DFT results

GGA-PBEsol run on ScHfZr3AlN2 (P3m1) finished: density of states at the Fermi level = 0.663 states/eV per atom
GGA-PBEsol run on TiW2N3 (I4/mmm) finished: calculated band gap = 0.00 eV
GGA-PBE run on cubic perovskite YAlO3 (Pm-3m) finished: bulk modulus = 201 GPa [observed: YAlO3 (Pnma): bulk modulus 192 GPa]
PBE+D3(BJ) run on NbW3S8 (P-6m2) finished: volume = 17.7 Å³ per atom
PBE+D3(BJ) run on 4H-SnS2 (P63mc) finished: shear modulus (Hill average) = 23.72 GPa, Young's modulus (Hill average) = 58.36 GPa, energy relative to the Fd-3m structure = -4.10 meV/atom
vdW-DF2 run on Ru3Co (Pmm2) finished: net magnetic moment = 0.21 μB per atom
PET-MAD-S 1.6 (machine-learned potential) run on MoReSe3S, atomically thin sheet, uniaxial strain of +1.2% parallel to the shortest primitive vector finished: energy relative to the unstrained cell = 1.607 meV/atom, uniaxial stress, positive in tension = 0.765 N/m
Stillinger-Weber (force field) run on hexagonal CdTe (P63mc) (remark: without LO-TO splitting) finished: highest zone-center phonon frequency = 204 cm⁻¹ [observed: CdTe (F-43m): highest zone-centre phonon 141 cm⁻¹ (Raman scattering)]
PBE+D3(BJ) run on TaMo3S6Se2 (Pm), biaxially strained by +2% in the (001) plane finished: longest distance from S to its first shell of neighbours = 2.446 Å, strain normal to the (001) plane = -0.603 %
GGA-PBEsol run on Ga2GeSiO7 (Cm) finished: volume = 11.0 Å³ per atom
DFT-LDA run on anatase-type ZrO2 (I41/amd), ε_[001] = -1.5%, uniaxial finished: energy relative to the unstrained cell = 1.302 meV/atom, uniaxial stress, positive in tension = -1.987 GPa
GGA-PBEsol run on ordered Sn0.25Si0.75 (P3m1), cell parameters taken from GeSi3 finished: mean distance to the nearest neighbour = 2.325 Å, mean distance from the Sn site to its 4 nearest neighbours = 2.452 Å
AM05 run on Ba2CuMoSe6 (I4/m) (remark: doubtful: it includes the strain energy of another functional's geometry) finished: formation energy = -0.91 eV per atom
HSE run on Ga6PAs5 (Cm) finished: calculated smallest direct gap = 1.562 eV
rSCAN run on tetragonal BaC2 (I4/mmm) finished: volume = 23.2 Å³ per atom
GGA-PBE run on Bi2Se3, atomically thin sheet, in-plane strain: +3%, biaxial finished: mean distance to the nearest neighbour = 2.949 Å, height between the outermost atoms = 6.815 Å, shortest distance from Se to its first shell of neighbours = 2.903 Å, longest distance from Se to its first shell of neighbours = 3.132 Å
GGA-PBE run on Ba2GaTaO6 (P4/mmm) finished: shear modulus (Hill average) = 92.63 GPa, Young's modulus (Hill average) = 228.8 GPa, elastic constant C11 = 296.6 GPa, elastic constant C12 = 95.00 GPa, elastic constant C13 = 89.66 GPa
GGA-PBEsol run on SrSnMoO6 (P312), cell parameters taken from CaSnMoO6 finished: lowest optical phonon at the zone centre (negative if imaginary) = 51.92 cm⁻¹, mean electronic relative permittivity = 4.792, long-wavelength refractive index (mean over directions) = 2.189, birefringence (extraordinary less ordinary index) = -0.339
GGA-PBEsol run on KLiBi2O6 (R32), -1% uniaxial strain along [1-100] finished: mean transverse strain = 0.266 %
DFT-LDA run on LaMnO3 (Pm-3m), at 12 GPa finished: net magnetic moment = 0.61 μB per atom
PET-OMat-S (machine-learned potential) run on Ru2GeSi (P4/mmm) finished: volume = 13.3 Å³ per atom
r²SCAN+D3(BJ) run on fluorite-type GeO2, pressure: 6 GPa finished: calculated smallest direct gap = 2.105 eV [observed: GeO2 (rutile, P42/mnm) at ambient pressure: band gap 4.6 eV]
GGA-PBE run on SrAg2 (Imma) finished: density of states within about 0.2 eV of the Fermi level = 0.366 states/eV per atom
r²SCAN run on InY6Li (P-6m2), on the lattice of CaY6Li finished: density of states within about 0.2 eV of the Fermi level = 1.367 states/eV per atom